Calculated properties

- α-GeSe (Pnma): rev-vdW-DF2 average volume per atom 23.6 Å3/atom [measured: volume = 22.91 Å³/atom (diffraction)]
- 4H-germanium: Tersoff (force field) average volume per atom 22.6 Å3/atom [measured: Ge (Fd-3m): volume = 22.63 Å³/atom (298 K, diffraction)]
- In4NPAs2 (No. 160): GFN1-xTB (tight binding) average volume per atom 24.6 Å3/atom
- Ge4OS3 (No. 6), -0.8% [010] uniaxial strain: rev-vdW-DF2 average volume per atom 19.8 Å3/atom
- HfMoN2 (P-3m1), -0.8% biaxial strain in the (10-10) plane: r2SCAN average volume per atom 10.8 Å3/atom
- InBN2 (No. 187): rev-vdW-DF2 average volume per atom 12.9 Å3/atom
- ordered InSb0.75P0.25 (No. 215), +1.5% [110] uniaxial strain: LDA average volume per atom 31.3 Å3/atom
- cubic lead hafnate: PBEsol average volume per atom 13.9 Å3/atom [measured: PbHfO3 (Pbam): volume = 14.12 Å³/atom (diffraction)]
- YAlGaN3 (No. 156): PET-OMAD-S (machine-learned potential) average volume per atom 10.6 Å3/atom
- Cu (copper), +3% [111] uniaxial strain: PET-OMat-S (machine-learned potential) average volume per atom 12.0 Å3/atom [measured: unstrained Cu (Fm-3m): volume = 11.49 Å³/atom (180 K, diffraction)]
- AuIn2 (Fm-3m): PBEsol average volume per atom 23.1 Å3/atom [measured: volume = 22.91 Å³/atom (diffraction)]
- ordered GeS0.8Se1.2 (No. 164), under biaxial strain of +3.6% in the (0001) plane: LDA average volume per atom 20.2 Å3/atom
- InAlO3 (I4/mcm): SevenNet-0 (machine-learned potential) average volume per atom 10.5 Å3/atom
- IrCuSbAs (No. 156): PBE average volume per atom 19.1 Å3/atom
- NbWHf2Ge8 (No. 47): PBEsol average volume per atom 16.4 Å3/atom
- GaP (gallium phosphide) (No. 107), pressurized to 1.5 GPa: LDA average volume per atom 17.3 Å3/atom [measured: GaP (F-43m) at ambient pressure: volume = 20.24 Å³/atom (diffraction)]